First-principles data

hybrid DFT (HSE06) predicts that a (100) film of CsAgBr2 (about 10 Å thick, with Cu for the outermost Ag) has a theoretical smallest direct gap of 3.635 eV.
rVV10 gives aluminum oxide chloride [Pca2_1, No. 29] a theoretical smallest direct gap of 3.805 eV.
hybrid DFT (HSE06) predicts that the KTlO2(11-20) surface [R-3m, No. 166] (film thickness 5.2 Å) has a theoretical smallest direct gap of 2.966 eV.
HISS gives the Rb2AgAuH6(100) surface [I4/mmm, No. 139] (film thickness 5.8 Å) a theoretical smallest direct gap of 4.383 eV.
hybrid DFT (HSE06) predicts that the Ag2HgGeS2Te2(110) surface [Fmm2, No. 42] (film thickness 12.0 Å) has a theoretical smallest direct gap of 1.879 eV.
GW (G0W0@r2SCAN) predicts that a sheet of WMoS3Se [Cm] (2 layers) has a theoretical smallest direct gap of 1.904 eV.
GW (G0W0@r2SCAN) predicts that the Rb2Te5(001) surface [C2/m, No. 12] (film thickness 10.2 Å) has a theoretical smallest direct gap of 1.900 eV.
HISS predicts that K2CdGeO4 [I-4, No. 82] has a theoretical smallest direct gap of 4.909 eV.
HISS+SOC predicts that the (100) surface of AuAsO3 [C2/m] (7.3 Å film) has a theoretical smallest direct gap of 1.613 eV.
DFT (LDA) predicts that a sheet of Sn3S3Se2Te [Cm] (1 layer) (remark: doubtful: the gap is so narrow that the bands may be crossed or inverted) has a theoretical smallest direct gap of 0.126 eV.
When Si (Fd-3m) is measured, the smallest direct gap is 3.4 eV (298 K, at Γ). HISS gives elemental silicon [C2/m, No. 12] a theoretical smallest direct gap of 1.507 eV.
DFT-PBEsol gives the Cs2Cd2SnTe4(010) surface [C2/m, No. 12] (film thickness 4.6 Å) a theoretical smallest direct gap of 1.469 eV.
hybrid DFT (HSE06) predicts that the barium zinc oxide(100) surface [Pna2_1, No. 33] (film thickness 12.6 Å) has a theoretical smallest direct gap of 2.957 eV.
HSE06+D3 predicts that a nanosheet of Bi2Sb4S3Te6 [Cm, No. 8] (1-layer-thick film) has a theoretical smallest direct gap of 1.234 eV.
HSEsol gives a sheet of InSbSeTe2 [R-3m] (1 layer) a theoretical smallest direct gap of 1.163 eV.
HISS+SOC predicts that the CsAu2F7(001) surface [C2/c, No. 15] (film thickness 9.4 Å) has a theoretical smallest direct gap of 5.059 eV.
DFT-PBEsol gives the (110) surface of La2Si2O7 [C2/m] (17.0 Å film) a theoretical smallest direct gap of 4.057 eV.
DFT (LDA) gives the TiGeO4(100) surface [I-4m2, No. 119] (film thickness 3.7 Å) a theoretical smallest direct gap of 3.691 eV.
hybrid DFT (HSE06) gives the NaBeP(11-20) surface [P6_3/mmc, No. 194] (film thickness 3.7 Å) a theoretical smallest direct gap of 2.715 eV.
HSEsol gives the NaLiBe2P2(11-20) surface [P-3m1, No. 164] (film thickness 5.5 Å) a theoretical smallest direct gap of 2.248 eV.
Measurements on PbSbO2I (alloy, I4/mmm) find a band gap of 2.48 eV (UV/Vis diffuse reflectance). hybrid DFT (HSE06) gives PbSbO2I [Cmcm] a theoretical smallest direct gap of 2.700 eV.
hybrid DFT (HSE06) predicts that the Y2SSe2(010) surface [Immm, No. 71] (film thickness 11.2 Å) has a theoretical smallest direct gap of 2.261 eV.
DFT (LDA) predicts that the GaAl2P2Sb(100) surface [I-4m2, No. 119] (film thickness 4.0 Å) has a theoretical smallest direct gap of 1.194 eV.
DFT-PBEsol predicts that the LaCuO3(010) surface [Pbcm, No. 57] (film thickness 12.6 Å) has a theoretical smallest direct gap of 0.837 eV.